Compound  Symmetry  Case  experiment  Method  Remark  Result
GeI2  R-3m  sheet, 2 layers  bulk GeI2 (P-3m1): band gap = 2.59 eV (optical measurement)  hybrid DFT (HSE06)  -  theoretical minimum direct band gap 2.916 eV; hole effective mass (harmonic mean over directions) 0.997 m_0
cubic In₂O₃  -  point defect Ge_In (site 1 of 2), 1-in-16 replacement  undoped In2O3 (cubic, Ia-3): band gap = 2.8 eV (direct)  vdW-DF2  -  theoretical largest gap near EF 0.971 eV; theoretical gap between the highest occupied and lowest unoccupied levels 0.000 eV
HgZn₄S₂Te₃  No. 160  (112̄0) facet, 6.2 Å thick layer  -  DFT (r2SCAN)  -  E_vac − E_CBM 3.7 eV
TiMnGa4  P4/mmm  Hf substituting for Ti, 1 in 4  -  vdW-DF-C09  doubtful: it includes the strain energy of another functional's geometry  substitution energy 0.6 eV
BaMg₂Si₂  No. 139  -  -  HISS  -  density of electronic states g(E) within roughly 0.4 eV on either side of the Fermi level 0.142 states/eV per atom
TaRuCu2  I4/mmm  (100) surface, 3.6 Å film  -  DFT-PBEsol  -  density of electronic states g(E) within roughly 0.2 eV on either side of the Fermi level 0.715 states/eV per atom
Y₅Ge₂O₁₂  No. 12  point defect S_O (site 3 of 4), 1-in-24 replacement  -  SevenNet-l3i5 (machine-learned potential)  -  substitution energy 2.0 eV
double perovskite Ca2FeOsO6  P21/c  neutral Ca-on-Fe antisite, 40-atom cell  undoped Ca2FeOsO6 (P21/c): band gap = 1.2 eV  hybrid DFT (HSE06)  -  theoretical largest gap near EF 0.341 eV; theoretical gap between the highest occupied and lowest unoccupied levels 0.341 eV; M_tot per cell 26 Bohr magnetons; highest spin magnetic moment among all atomic sites 4.179 Bohr magnetons
Zr₄InSiC₂  No. 187  (112̄0) facet, 8.3 Å thick layer  -  r²SCAN+D3(BJ)  -  surface energy γ 2.3 J m-2
Nb₃W₃Mo₂  No. 71  (010) facet, 9.0 Å thick layer  -  optB88-vdW  -  density of electronic states g(E) within roughly 0.2 eV on either side of the Fermi level 0.759 states/eV per atom
Mg₂YCu₉  No. 12  neutral point defect V_Mg, supercell size: 36 atoms  -  DFT (r2SCAN)  -  density of electronic states g(E) within roughly 0.4 eV on either side of the Fermi level 0.406 states/eV per atom
Rh₂Si  No. 62  (100) facet, 10.7 Å thick layer  -  hybrid DFT (HSE06)  doubtful: it includes the strain energy of another functional's geometry  surface energy γ 2.4 J m-2
MoAl  Fd-3m  (110) surface, 6.5 Å film  -  hybrid DFT (HSE06)  doubtful: it includes the strain energy of another functional's geometry  surface energy γ 2.3 J m-2
Mg₈LaZn₄  No. 139  -  -  DFT (LDA)  doubtful  density of electronic states g(E) within roughly 0.4 eV on either side of the Fermi level 0.333 states/eV per atom
Ti₆CuAl₅  No. 65  point defect Mo_Ti (next to 6 Al, 2 Cu and 4 Ti), 1-in-18 replacement  -  DFT (r2SCAN)  -  length of lattice vector a 3.926 Å; b-axis lattice constant 11.64 Å; unit-cell parameter c 8.201 Å; mean distance between the dopant and its 12 nearest neighbours 2.780 Å; change in average atomic volume -0.458 %
Pd₄Bi₄TeSe₃  No. 146  -  -  PET-MAD-S 1.6 (machine-learned potential)  -  compression modulus 77 GPa
AgAuS  P21/m  -  -  B1WC  -  theoretical largest gap near EF 1.402 eV; theoretical gap between the highest occupied and lowest unoccupied levels 1.402 eV
Sc₂Fe₃Si  No. 194  -  -  DFT-PBEsol  -  density of electronic states g(E) within roughly 0.4 eV on either side of the Fermi level 0.797 states/eV per atom; spin polarization near EF -5.00 %; highest spin magnetic moment among all atomic sites 1.438 Bohr magnetons
AgBiF₄  No. 109  (110) facet, 10.8 Å thick layer  -  DFT-PBEsol  -  ionization potential (IP) 6.6 eV
Ba₄Cu₃O₆Se  No. 229  -  -  vdW-DF3-opt2  -  density of electronic states g(E) within roughly 0.4 eV on either side of the Fermi level 0.166 states/eV per atom
InGaS2  I4/mcm  -  -  PET-OMat-S (machine-learned potential)  -  max. Γ phonon freq. (computed cell) 359.8 cm^-1
Cs₂Ca₂PAs  No. 99  neutral point defect V_Cs (next to 2 As, 4 Ca, 4 Cs and 4 P), supercell size: 48 atoms  -  DFT-PBEsol  -  theoretical largest gap near EF 1.680 eV; theoretical gap between the highest occupied and lowest unoccupied levels 0.000 eV
Cd₃HgS₄  No. 38  -  -  hybrid DFT (HSE06)  -  heat of formation -0.6 eV per atom
Ba₂MgF₆  No. 139  -  -  r²SCAN+SOC  -  effective mass of electrons 0.68 m_0